Computed values

zinc-blende beryllium selenide by DFT (PBEsol) → direction-averaged optical dielectric constant 6.122, orientationally averaged refractive index in the long-wavelength limit 2.474, n_e − n_o 0.000 [measured: electronic permittivity = 6.1]
FeCo₂Au₄ in R3̄m, no. 166 by PW91 → N(E) within ~0.2 eV of E_F 1.030 states/eV per atom, spin polarisation near the Fermi level -72.00 %, highest spin moment of any atom 2.818 μ_B